DFT results

Measurements on ZnIn2S4 (hexagonal, P63mc) find a band gap of 2.4 eV (powder, UV-vis diffuse reflectance). cubic ZnIn2S4 (Fd-3m) (start: r²SCAN) was studied in G0W0 from r2SCAN, where its minimum direct band gap Eg (G0W0 on r2SCAN) equals 2.80 eV and its energy difference between the lowest direct and fundamental quasiparticle gaps (G₀W₀, r²SCAN starting point) equals 0.14 eV.

MnIrPtZn (P4mm) was studied in DFT (r2SCAN), where its maximum local moment m_max equals 3.67 μB, its saturation magnetic polarisation Js equals 0.00 T, its unsigned degree of spin polarisation at EF equals 0.0 % and its magnetic energy difference ΔE = E_other − EFM (lowest-energy other order) equals -69 meV per magnetic atom.